Simulation summary

Formula & Space group & Case & observed & Functional & Remark & Result \\
\hline
K2HgSiTe4 & I-42m & - & - & HSE06 & - & calculated band gap 1.40 eV \\
Cs1 N2 V1 & Fd$\bar{3}$m & (111) surface & - & r²SCAN & may be polar & surface energy 1.14 J/m² \\
O3 Ti1 V1 & R3c & (11$\bar{2}$0) surface & - & r²SCAN & - & surface energy 1.66 J/m² \\
Ca1 Li1 N1 & Pnma & - & formation enthalpy -217 kJ/mol (powder, high-temperature oxide melt drop solution calorimetry) & r²SCAN & - & formation energy -0.78 eV per atom \\